We ran MACE-MPA-0 (machine-learned potential) on LaNb2Ru3 [P4/mmm] and found that its average volume per atom is 18.2 Å3/atom.
We ran PBEsol on Cu3Pt [Pm-3m] and found that its average volume per atom is 12.3 Å3/atom.
When B2 MnPd [Pm-3m] (+2.4% biaxial strain in the (001) plane) is calculated with TM (remark: not the ground state), the average volume per atom is 14.7 Å3/atom. Experiment gives unstrained MnPd (Pm-3m) a volume of 15.63 Å³/atom (diffraction).
We ran PET-MAD-S 1.6 (machine-learned potential) on Ag4SbSn [P4/mmm] (under biaxial strain of +0.5% in the (110) plane) and found that its average volume per atom is 20.4 Å3/atom.
When cubic BaFeO3 [Pm-3m] (at p = 1.5 GPa) is calculated with PET-OMat-S (machine-learned potential), the average volume per atom is 12.9 Å3/atom. Measurements on BaFeO3 (R3m) at ambient pressure find a volume of 13.08 Å³/atom (293 K, diffraction).
We ran LDA on hexagonal boron nitride and found that its average volume per atom is 8.4 Å3/atom. As measured, it has a volume of 9.04 Å³/atom (diffraction).
When HgNi2Pt8Zn [I4/mmm] is calculated with SevenNet-0 (machine-learned potential), the average volume per atom is 15.3 Å3/atom.
When CaCd2Pt4Y3 [C2] is calculated with HSE06, the average volume per atom is 21.9 Å3/atom.
When ZrTa3C4 [Cmmm] is calculated with SOGGA, the average volume per atom is 11.3 Å3/atom.
We ran r2SCAN on CuAu-type silver indium sulfide and found that its average volume per atom is 24.6 Å3/atom. As measured, AgInS2 (R-3m) has a volume of 19.76 Å³/atom (diffraction).
When Ba4I2STe [P2/m] is calculated with r2SCAN+SOC, the average volume per atom is 40.6 Å3/atom.
When Cs3PS3 [R3m] is calculated with AM05, the average volume per atom is 36.7 Å3/atom.
We ran LAK on Mg2Sn2Sr [I4/mmm] (-1.2% axial strain in the [110] direction) and found that its average volume per atom is 28.9 Å3/atom.
When Zr5MoN6 [P-3m1] is calculated with PET-OMAD-S (machine-learned potential), the average volume per atom is 11.4 Å3/atom.
We ran PBEsol on Cd3MgPd6Si2 [R3m] and found that its average volume per atom is 16.0 Å3/atom.
We ran PET-MAD-S 1.6 (machine-learned potential) on Si4GeSn3 [P2] (+2.4% uniaxial strain along [001]) and found that its average volume per atom is 25.8 Å3/atom.